L12 Rh3Sc
functional: PET-OMATPES (a learned potential that was trained on r2SCAN), at its own relaxed structure and not DFT's
cell volume per atom: 14.8 Å³/atom
experimental value: volume 14.81 Å³/atom (diffraction)